DFT-r2SCAN gives tetragonal Ce5Ga3 (space group I4/mcm, no. 140) a volume of 26.4 Å³/atom. Experimentally, it has a volume of 26.94 Å³/atom (diffraction). r²SCAN + SOC gives monoclinic HgCdGe2O6 (space group C2/c, no. 15) a r2SCAN gap with the coupling of 2.04 eV.